[PBE+D3(BJ)] Bi2Te3-type indium sesquitelluride (space group R-3m): B0 = 43 GPa
[LDA] ordered Si0.5Ge0.5 (space group P-6m2): B0 = 85 GPa
[PET-MAD-S 1.6+D3(BJ) (machine-learned potential)] In4As3Sb (space group Amm2): B0 = 53 GPa
[SevenNet-l3i5 (machine-learned potential)] PdNiGaAg (space group Cm): B0 = 130 GPa
[SevenNet-0 (machine-learned potential)] FeCoPdAu (space group Pmmm): B0 = 160 GPa
[MACE-MPA-0 (machine-learned potential)] cubic perovskite potassium lead tribromide: B0 = 20 GPa
[PBEsol] Ag2I3 (space group R-3c): B0 = 35 GPa
[LDA] lead metagermanate (PbGeO3) (space group Pm-3m): B0 = 198 GPa [lab value: bulk modulus = 196 GPa (powder, Birch-Murnaghan fit to diamond-anvil-cell P-V data)]
[PET-OMAD-S (machine-learned potential)] PdPtSbAs (space group P3m1): B0 = 127 GPa
[PBEsol] V4C3N (space group Pm-3m): B0 = 333 GPa
[SevenNet-l3i5 (machine-learned potential)] Na2HOI (space group Pnma): B0 = 11 GPa
[MEAM (force field)] hcp iridium: B0 = 371 GPa [lab value: Ir (fcc, Fm-3m): bulk modulus = 360 GPa]
[PET-OMat-S (machine-learned potential)] Sc3AlGaN5 (space group Cm): B0 = 190 GPa
[SevenNet-l3i5 (machine-learned potential)] CuSnZn2O4 (space group C2/m): B0 = 67 GPa
[r2SCAN] CsCl-type AuMg: B0 = 92 GPa
[GFN1-xTB (tight binding)] ordered Sn0.5Ge0.5 (space group P3m1): B0 = 59 GPa